MgIn2O4 [P4122] by HSEsol → computed minimum direct energy gap 3.14 eV, density 6.19 g/cm3, signed distance to the hull of all other phases (positive above) 27 meV atom⁻¹
SrSnF4 [P4/nmm, no. 129] by HSE → computed minimum direct energy gap 4.64 eV
BiSn4PTe4 [R3m, no. 160] by HSE → computed minimum direct energy gap 0.33 eV
Mg2SiO4 [R-3] by HSE → computed minimum direct energy gap 6.15 eV [measured: Mg2SiO4 (forsterite, olivine, Pnma): band gap 8.8 eV (approximate)]
MgTe [F-43m] by HSE → computed minimum direct energy gap 3.33 eV [measured: band gap 3.5 eV (quoted in the Experimental column of Table 1)]
TlAgTe [Pnma, no. 62] by HSE → computed minimum direct energy gap 1.21 eV
BiCd2SbI4 [P2/m, no. 10] by HSE → computed minimum direct energy gap 1.12 eV
fischesserite Ag3AuSe2 by HSE → computed minimum direct energy gap 0.82 eV, density 8.76 g/cm3, signed distance to the hull of all other phases (positive above) -5 meV atom⁻¹ [measured: band gap 0.9 eV (powder, diffuse reflectance), density 9.05 g/cm³ (fischesserite, calculated from X-ray cell)]
CaAlO(BO3) [Ccc2, no. 37] by HSEsol → computed minimum direct energy gap 6.59 eV, density 2.65 g/cm3, signed distance to the hull of all other phases (positive above) 24 meV atom⁻¹
Cu2In2Se3S [C2, no. 5] by HSE → computed minimum direct energy gap 0.88 eV [measured: CuInS0.5Se1.5 (alloy, I-42d): band gap 1.0 eV (film, spray pyrolysis)]
Cs2LiAlCl6 [P-3m1, no. 164] by HSE → computed minimum direct energy gap 6.24 eV
Li3Ti4PdPt3In3Sn [R3m, no. 160] by HSE → computed minimum direct energy gap 1.29 eV
zinc-blende cadmium(II) oxide by HSE → computed minimum direct energy gap 0.99 eV, density 6.53 g/cm3, signed distance to the hull of all other phases (positive above) 31 meV atom⁻¹ [measured: CdO (Fm-3m): density 8.15 g/cm³ (293 K, crystalline); CdO (rock salt, Fm-3m): smallest direct gap 2.3 eV]
ordered CdSe1.5S0.5 [Cm, no. 8] by HSE → computed minimum direct energy gap 2.16 eV
ZnGa2SiAs4 [I-42m, no. 121] by HSE → computed minimum direct energy gap 1.68 eV
lanthanum scandium oxide [I4/mcm, no. 140] by HSE → computed minimum direct energy gap 4.69 eV, bandgap calculated with spin–orbit coupling (SOC) 4.67 eV [measured: LaScO3 (Pnma): band gap 6.0 eV (onset of optical conductivity)]
SrSnN2 [R-3m, no. 166] by HSE → computed minimum direct energy gap 2.22 eV, bandgap calculated with spin–orbit coupling (SOC) 2.22 eV
ZnBeMn2Ga4Mo3O16 [P3m1, no. 156] by HSE → computed minimum direct energy gap 2.32 eV, bandgap calculated with spin–orbit coupling (SOC) 2.31 eV, density 5.82 g/cm3, signed distance to the hull of all other phases (positive above) 33 meV atom⁻¹
Sr3La4O9 [Cc] by HSE → computed minimum direct energy gap 5.36 eV, bandgap calculated with spin–orbit coupling (SOC) 5.33 eV, density 6.14 g/cm3, signed distance to the hull of all other phases (positive above) 59 meV atom⁻¹
CuBe3GaO5 [R3m, no. 160] by HSEsol → computed minimum direct energy gap 3.75 eV, density 4.87 g/cm3, signed distance to the hull of all other phases (positive above) 45 meV atom⁻¹
antimony thiophosphate [C2, no. 5] by r²SCAN+rVV10 → computed minimum direct energy gap 1.77 eV
Rb2Sn4TeI8 [I4/m, no. 87] by HSEsol → computed minimum direct energy gap 2.44 eV, bandgap calculated with spin–orbit coupling (SOC) 2.06 eV, density 4.88 g/cm3, signed distance to the hull of all other phases (positive above) 35 meV atom⁻¹
AgHCl2 [R3m, no. 160] by HSE → computed minimum direct energy gap 4.02 eV
Bi4Sb2O9 [Aem2, no. 39] by HSE → computed minimum direct energy gap 2.65 eV, bandgap calculated with spin–orbit coupling (SOC) 2.27 eV